Calculated properties

According to DFT-PBEsol, the point defect Se_P (site 5 of 6) in a sheet of GeSiP2 (x_Se = 16.7%) has a computed widest DOS gap near the Fermi level E_F of 1.036 eV and a computed E_gap (HOMO-LUMO) of 0.000 eV.
At the DFT-PBEsol level, the neutral point defect V_Si in Hf3Si2 (No. 127) (in the hafnium-rich limit, using a cell of 30 atoms) shows a ΔE_f of 1.47 eV.
According to HSEsol, SnGeO2 (P4/nmm) has a computed widest DOS gap near the Fermi level E_F of 1.223 eV and a computed E_gap (HOMO-LUMO) of 1.223 eV.
At the DFT-PBE level, the (010) facet of Si6C3SnGe2 (No. 8) (film thickness 10.8 Å) shows an E_vac − E_F of 4.77 eV.
At the DFT-PBE level, the (11-20) surface of NbMoN2 (P63/mmc) (5.8 Å film) shows an average nearest-neighbor distance of 2.064 Å, a geometric slab thickness excluding atomic radii of 4.274 Å and a minimum distance between any two atoms of 2.044 Å.
According to DFT (LDA), B20 manganese silicide has a net magnetic moment μ of 0.35 μB/atom. In experiments on it, the saturation moment per atom is 0.2 μB (cubic B20, single crystal, SQUID magnetometry).
According to DFT-PBE, the (100) facet of CoVSi (No. 62) (film thickness 6.0 Å) has an E_vac − E_F of 4.78 eV.
According to DFT (LDA), an atomically thin sheet of MoSeTe (No. 186) (2-layer stack) (remark: doubtful) has an E_vac − E_CBM of 3.67 eV.
At the DFT (LDA) level, a neutral Au vacancy (site 2 of 4) in AuAg2 (Cm) (36-atom cell, Au-rich) (remark: doubtful: it includes the strain energy of another functional's geometry) shows a ΔE_f of 1.42 eV.
According to DFT (LDA), the (11-20) facet of PtCoSi4 (No. 166) (film thickness 3.9 Å) has a density of electronic states g(E) within roughly 0.2 eV on either side of the Fermi level of 0.445 states/eV per atom.
According to HSEsol, the point defect Ga_Si in SnSi3C4 (No. 215) (1/12 substitution) has a computed widest DOS gap near the Fermi level E_F of 2.112 eV and a computed E_gap (HOMO-LUMO) of 0.000 eV.
According to DFT-PBEsol, ZnHgCdTe3 (No. 44) has a mean atomic volume of 32.2 Å^3/atom.